Calculated properties

Crystal & Symmetry & System & measured & Functional & Remark & Theoretical direct gap E$_{g}$,dir [eV] \\
\hline
monoclinic hafnium titanate (010) & Pc & 4.7 Å thick layer & - & hybrid DFT (HSE06) & - & 5.515 \\
orthorhombic MgSiN2 & Pna21 & (010) surface, 9.7 Å film & MgSiN2 (Pna21): smallest direct gap 6.35 eV (film, optical transmittance) & HSE06@PBE & - & 4.387 \\
CuCl & P42/ncm & sheet, 4 layers & bulk CuCl (F-43m): band gap 3.4 eV & DFT (LDA) & - & 2.121 \\
monoclinic AgBi$_{2}$BrS$_{3}$ (010) & P2$_{1}$/m & 8.0 Å thick layer & - & DFT (PBEsol) & - & 0.832 \\
rhombohedral Pb$_{2}$SSe & R$\bar{3}$m & - & PbS0.5Se0.5 (alloy, Fm-3m): band gap 0.33 eV (300 K) & LAK & - & 1.092 \\
BN & Fmm2 & sheet, 4 layers & BN (hexagonal (h-BN), P63/mmc): smallest direct gap 6.4 eV (film, 300 K, photocurrent spectroscopy) & non-SCC DFTB+LJ (tight binding) & - & 3.775 \\
orthorhombic sodium nitrite & Imm2 & - & optical gap 3.14 eV (293.15 K, optical absorption edge) & PBE0@PBE & - & 5.343 \\
wurtzite indium nitride & - & - & band gap 0.7 eV (300 K, direct) & DFT (r2SCAN) & doubtful: the gap is so narrow that the bands may be crossed or inverted & 0.096 \\
rhombohedral Cu$_{3}$InO$_{2}$ (0001) & R$\bar{3}$m & 9.8 Å thick layer & - & PBE+U+D3(BJ) & - & 0.566 \\
tetragonal MgO$_{2}$Pb & P4mm & 2D sheet, 1 ML & - & DFT (LDA) & - & 1.976 \\
monoclinic BiSbSeTe$_{2}$ & P2$_{1}$/m & 2D sheet, 1 ML & - & PBE+D3(BJ) & - & 1.163 \\
α-GeTe & R3m & (11-20) surface, 8.3 Å film & - & PBE0@PBE & - & 1.619 \\